Calculations on FeBiSc2O6 [No. 8] (+2% biaxial strain in the (001) plane) with PBEsol yield a total magnetic moment per atom of 0.50 μ_B/atom.
Calculations on a 2D form of bismuth(III) telluride with LAK (remark: without LO-TO splitting) yield an ω_max(Γ) of 140 cm-1.
With AM05, we obtain for Ru2CaSrO6 [No. 44] a total magnetic moment per atom of 0.25 μ_B/atom.
With rev-vdW-DF2, we obtain for SnBi2Se2Te2 [R3m] an enthalpy of formation of -0.31 eV/atom.
Calculations on TiZrBa2O6 [No. 225] with rigid-ion Morse (force field) yield an atomic volume of 13.7 Å3/atom.
In experiments on CdCr2O4 (Fd-3m), the volume is 11.34 Å³/atom (diffraction). With r2SCAN, we obtain for cubic spinel cadmium dichromium tetraoxide (no spin) an atomic volume of 11.1 Å3/atom.
With RPBE, we obtain for CuZn4MgO6 [No. 156] a calculated band gap of 0.00 eV.
With PBEsol, we obtain for ordered GaP0.5Sb0.5 [No. 115] (+1% biaxial strain in the (001) plane) a lowest zone-center optical phonon frequency (negative if imaginary) of 65.73 cm-1.